r-TiAl₂ | r2SCAN | volume: 15.7 Å³ per atom; vs experiment: TiAl2 (Cmmm): volume 16.09 Å³/atom (diffraction)